Simulation summary

Compound	Space group	Theory	Remark	Result	experimental value
CsBaCO3F	P-6m2	SevenNet-l3i5 (machine-learned potential)	-	VRH shear modulus G 14.96 GPa; E_VRH 39.27 GPa; elastic stiffness constant C11 61.65 GPa; elastic stiffness constant C12 32.14 GPa; elastic stiffness constant C13 16.53 GPa; elastic stiffness constant C33 62.23 GPa	-
beryllium zinc sulfide (BeZnS2)	P-4m2	PET-OMat-S+D3(BJ) (machine-learned potential)	-	VRH shear modulus G 45.86 GPa; E_VRH 117.0 GPa; elastic stiffness constant C11 156.1 GPa; elastic stiffness constant C12 34.23 GPa; elastic stiffness constant C13 67.50 GPa; elastic stiffness constant C33 132.4 GPa	-
strontium cadmium oxide (SrCdO2)	P3_121	PBEsol	-	VRH shear modulus G 11.38 GPa; E_VRH 32.64 GPa; elastic stiffness constant C11 108.8 GPa; elastic stiffness constant C12 96.47 GPa; elastic stiffness constant C13 60.01 GPa	-
delafossite CuCoO2	R-3m	PBEsol	-	VRH shear modulus G 70.74 GPa; E_VRH 190.4 GPa; elastic stiffness constant C11 290.9 GPa; elastic stiffness constant C12 105.6 GPa; elastic stiffness constant C13 157.5 GPa	-
lanthanum aluminum telluride (La2Al2Te)	R-3m	PET-MAD-S 1.6 (machine-learned potential)	-	VRH shear modulus G 33.25 GPa; E_VRH 83.30 GPa; elastic stiffness constant C11 104.6 GPa; elastic stiffness constant C12 32.83 GPa; elastic stiffness constant C13 36.70 GPa; elastic stiffness constant C33 85.15 GPa	-
Pb2SSe	R-3m	PET-OMAD-S (machine-learned potential)	-	VRH shear modulus G 24.34 GPa; E_VRH 62.91 GPa; elastic stiffness constant C11 81.74 GPa; elastic stiffness constant C12 27.68 GPa; elastic stiffness constant C13 42.17 GPa; elastic stiffness constant C33 66.70 GPa	-
L12 Pd3Sn	-	PBEsol	-	VRH shear modulus G 67.19 GPa; E_VRH 179.2 GPa; elastic stiffness constant C11 245.8 GPa; elastic stiffness constant C12 146.2 GPa; elastic stiffness constant C44 82.11 GPa; Hill-averaged Poisson ratio 0.334	-
Pb7Se2Te5	C2/m	MACE-MPA-0 (machine-learned potential)	-	VRH shear modulus G 20.96 GPa; E_VRH 53.44 GPa; Hill-averaged Poisson ratio 0.275; polycrystalline longitudinal sound velocity 2.929 km/s; transverse sound velocity vt of the polycrystalline aggregate 1.633 km/s; Debye temperature (elastic) 167.3 K	-
CdHg5S2Te4	P3m1	MACE-MPA-0 (machine-learned potential)	-	VRH shear modulus G 13.80 GPa; E_VRH 36.81 GPa; elastic stiffness constant C11 60.16 GPa; elastic stiffness constant C12 28.59 GPa; elastic stiffness constant C13 21.96 GPa; elastic stiffness constant C33 67.85 GPa	-
SnGeSb2Te5	R3m	rVV10	-	VRH shear modulus G 13.41 GPa; E_VRH 35.21 GPa; elastic stiffness constant C11 58.96 GPa; elastic stiffness constant C12 24.20 GPa; elastic stiffness constant C13 20.17 GPa; elastic stiffness constant C33 40.49 GPa	-
Sn6Se5Te	C2/m	PET-OMAD-S (machine-learned potential)	-	VRH shear modulus G 22.18 GPa; E_VRH 57.88 GPa; Hill-averaged Poisson ratio 0.305; polycrystalline longitudinal sound velocity 3.540 km/s; transverse sound velocity vt of the polycrystalline aggregate 1.875 km/s; Debye temperature (elastic) 207.8 K	-
SrPbCl4	P4/mmm	SevenNet-0 (machine-learned potential)	-	VRH shear modulus G 11.03 GPa; E_VRH 29.77 GPa; elastic stiffness constant C11 47.29 GPa; elastic stiffness constant C12 32.96 GPa; elastic stiffness constant C13 19.20 GPa; elastic stiffness constant C33 60.83 GPa	-
InAgSe2	P2/m	PET-OMat-S (machine-learned potential)	-	VRH shear modulus G 11.01 GPa; E_VRH 30.27 GPa; Hill-averaged Poisson ratio 0.375; polycrystalline longitudinal sound velocity 3.007 km/s; transverse sound velocity vt of the polycrystalline aggregate 1.343 km/s; Debye temperature (elastic) 152.5 K	InAgSe2 (chalcopyrite, I-42d): Debye temperature = 138 K (single crystal); InAgSe2 (tetragonal chalcopyrite, I-42d): longitudinal speed of sound = 3.296 km/s (ceramic, ultrasonic resonance interference), transverse speed of sound = 1.515 km/s (ceramic, ultrasonic resonance interference)
Zr2RhHg	P4/mmm	PET-OMat-S (machine-learned potential)	doubtful: the cell is unstable against strain in DFT	VRH shear modulus G 23.24 GPa; E_VRH 65.23 GPa; elastic stiffness constant C11 127.7 GPa; elastic stiffness constant C12 116.5 GPa; elastic stiffness constant C13 95.19 GPa; elastic stiffness constant C33 145.4 GPa	-
TaW7 intermetallic	P4/mmm	GFN1-xTB (tight binding)	-	VRH shear modulus G 156.1 GPa; E_VRH 403.1 GPa; elastic stiffness constant C11 562.7 GPa; elastic stiffness constant C12 151.4 GPa; elastic stiffness constant C13 251.9 GPa; elastic stiffness constant C33 462.3 GPa	-
Cu2InBTe4	I-4	PET-MAD-S 1.6 (machine-learned potential)	-	VRH shear modulus G 28.27 GPa; E_VRH 72.74 GPa; elastic stiffness constant C11 80.93 GPa; elastic stiffness constant C12 43.07 GPa; elastic stiffness constant C13 45.11 GPa; elastic stiffness constant C33 82.95 GPa	-